Computed values

According to HSE06+D3(BJ), TiMoS3Se [R3m] has a D(E) averaged from about 0.2 eV below to about 0.2 eV above E<sub>F</sub> of 0.189 states/eV per atom. At the v2-sregTM level, CsEuTe<sub>2</sub> [P6<sub>3</sub>/mmc, No. 194] (-2.4% [0001] uniaxial strain) shows a D(E) averaged from about 0.2 eV below to about 0.2 eV above E<sub>F</sub> of 0.992 states/eV per atom, an electron spin polarization in an energy window around E<sub>F</sub> of 82.99 % and a maximum local spin moment of 6.282 μ_B. At the SCAN level, CuSi [Immm, No. 71] shows a D(E) averaged from about 0.2 eV below to about 0.2 eV above E<sub>F</sub> of 0.242 states/eV per atom and an average electron speed at the Fermi level of 8.680 10⁵ m/s. According to r2SCAN, LuCuO<sub>3</sub> [Pm-3m, No. 221] has a D(E) averaged from about 0.2 eV below to about 0.2 eV above E<sub>F</sub> of 0.195 states/eV per atom, a Voigt–Reuss–Hill shear modulus of 93.55 GPa, a Hill Young's modulus E<sub>H</sub> of 244.7 GPa, a second-order elastic constant C<sub>11</sub> of 393.5 GPa, a second-order elastic constant C<sub>12</sub> of 121.8 GPa and a second-order elastic constant C<sub>44</sub> of 72.60 GPa. According to HSE03, La<sub>3</sub>ScPt<sub>4</sub> [P4/mmm, No. 123] (remark: doubtful) has a D(E) averaged from about 0.2 eV below to about 0.2 eV above E<sub>F</sub> of 0.605 states/eV per atom. At the optB86b-vdW level, Ni<sub>3</sub>Ga [I4/mmm, No. 139] (remark: doubtful: the average over energy may be far from the value at the Fermi level itself, and can even change the other way) shows a D(E) averaged from about 0.2 eV below to about 0.2 eV above E<sub>F</sub> of 1.271 states/eV per atom. According to TPSS, PtAg3 [Pm-3m] (remark: doubtful: the k-mesh, or the interpolation on it, may be too coarse) has a D(E) averaged from about 0.2 eV below to about 0.2 eV above E<sub>F</sub> of 0.287 states/eV per atom and an average electron speed at the Fermi level of 8.453 10⁵ m/s. According to r2SCAN, AgPtCuAl<sub>5</sub> [P4mm, No. 99] (+1.5% [001] uniaxial strain, lateral dimensions fixed) has a D(E) averaged from about 0.2 eV below to about 0.2 eV above E<sub>F</sub> of 0.276 states/eV per atom, an elastic strain energy of 1.921 meV per atom and a uniaxial tensile stress (negative in compression) of 2.546 GPa. At the MS0 level, Co<sub>2</sub>AlPb<sub>2</sub> [P-3m1, No. 164] shows a D(E) averaged from about 0.2 eV below to about 0.2 eV above E<sub>F</sub> of 0.689 states/eV per atom. At the r2SCAN level, LaAlO [P4/nmm, No. 129] shows a D(E) averaged from about 0.2 eV below to about 0.2 eV above E<sub>F</sub> of 0.496 states/eV per atom. According to rSCAN, NiAl<sub>2</sub> [C2/m, No. 12] (ε<sub>biax</sub> = +1.5% in the (100) plane, all other strains zero) has a D(E) averaged from about 0.2 eV below to about 0.2 eV above E<sub>F</sub> of 0.379 states/eV per atom. As measured, ZrFe2 (Fd-3m) has an ordered moment of 2.11 μB (for Fe, leaving out a diffuse negative magnetisation, at 4.2 K, by polarised neutron diffraction, on a single crystal). According to r2SCAN, cubic Laves phase ZrFe<sub>2</sub> (ε<sub>biax</sub> = -1.5% in the (001) plane, all other strains zero) has a D(E) averaged from about 0.2 eV below to about 0.2 eV above E<sub>F</sub> of 0.523 states/eV per atom, an electron spin polarization in an energy window around E<sub>F</sub> of -3.22 % and a maximum local spin moment of 2.167 μ_B. At the HSE06 level, SrMg<sub>5</sub>Sn<sub>2</sub>O [Cm, No. 8] shows a D(E) averaged from about 0.2 eV below to about 0.2 eV above E<sub>F</sub> of 0.171 states/eV per atom. According to PBEsol, Mn<sub>3</sub>CoPtNi [P4mm, No. 99] (remark: doubtful) has a D(E) averaged from about 0.2 eV below to about 0.2 eV above E<sub>F</sub> of 0.679 states/eV per atom. At the HSE06 level, PtCu<sub>3</sub> [Pm-3m, No. 221] (-3% [110] uniaxial strain) shows a D(E) averaged from about 0.2 eV below to about 0.2 eV above E<sub>F</sub> of 0.242 states/eV per atom, an elastic strain energy of 6.858 meV per atom and a uniaxial tensile stress (negative in compression) of -6.133 GPa. At the r2SCAN+SOC level, LaIr<sub>2</sub>Zn<sub>2</sub> [I4/mmm, No. 139] (under +5.4% shear between [100] and [001]) shows a D(E) averaged from about 0.2 eV below to about 0.2 eV above E<sub>F</sub> of 0.466 states/eV per atom. According to rev-vdW-DF2, W<sub>5</sub>Ta [P4/mmm, No. 123] has a D(E) averaged from about 0.2 eV below to about 0.2 eV above E<sub>F</sub> of 0.411 states/eV per atom. At the LDA level, SrCuO2 [Cmcm] (-2% uniaxial strain along [010]) shows a D(E) averaged from about 0.2 eV below to about 0.2 eV above E<sub>F</sub> of 0.743 states/eV per atom and a maximum local spin moment of 0.000 μ_B. According to TPSS, YCuO3 [Pm-3m] has a D(E) averaged from about 0.2 eV below to about 0.2 eV above E<sub>F</sub> of 0.205 states/eV per atom. According to r2SCAN, Co<sub>3</sub>Fe [Pmmn, No. 59] has a D(E) averaged from about 0.2 eV below to about 0.2 eV above E<sub>F</sub> of 1.023 states/eV per atom, an electron spin polarization in an energy window around E<sub>F</sub> of -77.66 % and a maximum local spin moment of 2.779 μ_B. At the PBEsol level, PbLa<sub>3</sub>Te<sub>4</sub> [Cmmm, No. 65] shows a D(E) averaged from about 0.2 eV below to about 0.2 eV above E<sub>F</sub> of 0.693 states/eV per atom. According to PBEsol, cubic Laves phase ScNi<sub>2</sub> has a D(E) averaged from about 0.2 eV below to about 0.2 eV above E<sub>F</sub> of 0.715 states/eV per atom. At the AM05 level, Pd<sub>5</sub>AuBi<sub>4</sub> [Immm, No. 71] (under +0.75% shear between [010] and [001]) shows a D(E) averaged from about 0.2 eV below to about 0.2 eV above E<sub>F</sub> of 0.458 states/eV per atom. According to HSE06, CaPt<sub>3</sub>B [P4mm, No. 99] has a D(E) averaged from about 0.2 eV below to about 0.2 eV above E<sub>F</sub> of 0.269 states/eV per atom.